DFT results

DFT (r2SCAN) gives Ti₃CO₃ in P2₁/m a states at the Fermi level per eV per atom of its element (Ti 3d) of 0.51, a states at the Fermi level per eV per atom of its element (C 2p) of 0.030 and a states at the Fermi level per eV per atom of its element (O 2p) of 0.048. DFT (r2SCAN) gives HfRh₂Si₂ in I4/mmm a permittivity at 633 nm (ε1) of -2.3 and a permittivity at 633 nm (ε2) of 18. DFT (r2SCAN) gives La₈Ge₅Sb in I4̄ a band centre from the Fermi level (filled shells, Ge 4p) of -1.61 eV, an electrons per atom (filled shells, Sb 5s) of 1.5, a band centre from the Fermi level (filled shells, Sb 5s) of -9.39 eV, an electrons per atom (filled shells, Sb 5p) of 3.7 and a band centre from the Fermi level (filled shells, Sb 5p) of -2.65 eV. DFT (r2SCAN) predicts that LaCo2Al9 in I41/amd has a field gradient Vzz (La) of -4.01 ×10²¹ V/m², a field gradient's asymmetry (La) of 0.00, a quadrupole coupling size (La) of 20.0 MHz, a highest NQR line (La) of 4.28 MHz, a field gradient Vzz (Co) of 1.94 ×10²¹ V/m² and a field gradient's asymmetry (Co) of 0.10. DFT (r2SCAN) gives GdCrB₄ in Pbam a states at the Fermi level per eV per atom of its element (Gd 5d) of 0.10, a states at the Fermi level per eV per atom of its element (Gd 4f) of 0.007, a states at the Fermi level per eV per atom of its element (Cr 3d) of 0.13 and a states at the Fermi level per eV per atom of its element (B 2p) of 0.015. DFT (r2SCAN) predicts that Sc₂Ni₂Ge in C2/c has an interband ε2 (0.5 eV) of 76, an interband ε2 (0.75 eV) of 49, an interband ε2 (1 eV) of 37, an interband ε2 (1.25 eV) of 25, an interband ε2 (1.5 eV) of 22 and an interband ε2 (2 eV) of 17. DFT (r2SCAN) predicts that Sr₃Ag₄In₂ in C2/m has a shear modulus of 14.0 GPa, a Young's modulus of 37.8 GPa, a Poisson ratio of 0.35, a density of 6.18 g/cm³, a hydrostatic bulk modulus of 40.2 GPa and a universal anisotropy index of 0.54. DFT (r2SCAN) predicts that Ti3VC2Sb2 in P3m1 has a resistivity times mean free path along worst axis of 31.7 ×10⁻¹⁶ Ω m². Experimentally, CaHg3 (P63/mmc) has a formation enthalpy of -180 kJ/mol (298 K, Knudsen effusion mass spectrometry). DFT (r2SCAN) gives CaHg₃ in P6₃/mmc an energy of formation of -0.43 eV/atom. DFT (r2SCAN) gives Ac₂AuO₂ in I4/mmm a states at the Fermi level of 0.34 per eV per atom. r2SCAN with spin–orbit coupling gives K₂LiAsF₆ in Fm3̄m a valence spin splitting of 0.00 meV, a valence spin splitting coefficient α of 0.00 eV Å, a conduction spin splitting of 0.00 meV and a conduction spin splitting coefficient α of 0.00 eV Å. As measured, AgF2 (alpha-AgF2, Pbca) has a band gap of 2.2 eV (ceramic, spectroscopic ellipsometry). hybrid DFT (HSE06) predicts that AgF₂ in Immm has a calculated least direct gap of 2.95 eV.